Simulation summary

## Se₈Sn₃Ta (P2/m)
HSE06+D3(BJ) results
DOS within ~0.4 eV of E_F: 0.160 states/eV per atom

## Cl₆LaLi₂Na (R3)
rev-vdW-DF2 results
volume per atom: 23 Å^3/atom

## akimotoite (MgO₃Si) (R3̄)
PET-OMAD-S (machine-learned potential) results
volume per atom: 9 Å^3/atom
experiment: volume 8.75 Å³/atom (diffraction)

## Mg₄O₅Zn (R3̄m), P = 3 GPa
PBEsol results
lowest Γ-point phonon frequency excluding acoustic modes (imaginary reported as negative): 116.7 1/cm
lattice thermal conductivity (κ_xx + κ_yy + κ_zz)/3 at 300 K: 15.76 W/mK
lattice thermal conductivity perpendicular to the c axis at 300 K: 19.34 W/mK
lattice thermal conductivity in the c direction at 300 K: 8.592 W/mK
direction-averaged lattice contribution to the thermal conductivity at 300 K with every element isotopically pure: 16.70 W/mK